DFT-r2SCAN predicts that AgIr₂S₄ in Fd-3m, cubic has a V/N of 18.5 Å³/atom.
DFT-r2SCAN gives YFeSi₂ in Cmcm, orthorhombic a theoretical density of 4.98 g cm⁻³, a decomposition energy ΔE_d (compound minus competing phases) of 26 meV per atom, a cohesive energy of the solid of 5.13 eV atom⁻¹ and an electronic DOS g(E_F) of 0.30 per eV per atom.
DFT-r2SCAN predicts that Mn₂Fe₃B₄ in Immm, orthorhombic has a shear modulus of 151.1 GPa and a Young's modulus of 362 GPa.
DFT-r2SCAN predicts that TlVTeO5 in P1 has a calculated band gap E_g of 2.67 eV.
DFT-HSE06 gives MgCdSi2Se6 in C2 a calculated band gap E_g of 3.19 eV.
DFT-r2SCAN predicts that B2 YTl has a V/N of 27.0 Å³/atom. In experiments on it, the volume is 26.39 Å³/atom (diffraction).
r2SCAN+rVV10 predicts that PbZnF6 in R-3 has a V/N of 13.2 Å³/atom. Experiment gives it a volume of 13.86 Å³/atom (diffraction).
DFT-r2SCAN gives SrF₂ in Pnma, orthorhombic a theoretical density of 4.74 g cm⁻³, a decomposition energy ΔE_d (compound minus competing phases) of 27 meV per atom and a cohesive energy of the solid of 5.40 eV atom⁻¹. In experiments on SrF2 (Fm-3m), the cohesive energy is 5.3 eV per atom. In experiments on SrF2 (fluorite, Fm-3m), the density is 4.24 g/cm³.
DFT-r2SCAN predicts that TiWTc₂ in F-43m, cubic has a theoretical density of 11.90 g cm⁻³, a decomposition energy ΔE_d (compound minus competing phases) of 291 meV per atom, a cohesive energy of the solid of 6.46 eV atom⁻¹ and an electronic DOS g(E_F) of 0.84 per eV per atom.
DFT-r2SCAN gives Li₄SrSi₂ in R-3m, rhombohedral a magnetic moment of 0.00 Bohr magnetons per atom.
r2SCAN+rVV10 predicts that PtGeTe in Pca21 has a theoretical density of 10.61 g cm⁻³, a decomposition energy ΔE_d (compound minus competing phases) of 9 meV per atom and a cohesive energy of the solid of 4.73 eV atom⁻¹.
DFT-r2SCAN predicts that K2ZnOsO6 in Fm-3m has a static dielectric constant ε_0 of 24.2.
r2SCAN+D4 predicts that LiBiSeS in Cmc2₁, orthorhombic has a magnetic moment of 0.00 Bohr magnetons per atom.
DFT-r2SCAN gives Y2Mo3Sn4 in Immm a heat of formation of -0.28 eV atom⁻¹.
r2SCAN+rVV10 gives RbBaP in P4/nmm a calculated band gap E_g of 1.23 eV.
DD-r2SCANH with spin-orbit coupling predicts that defect chalcopyrite CdGa₂Se₄ has a calculated band gap E_g of 2.67 eV. Measurements on CdGa2Se4 (I-4) find a band gap of 2.43 eV (defect chalcopyrite, 298 K).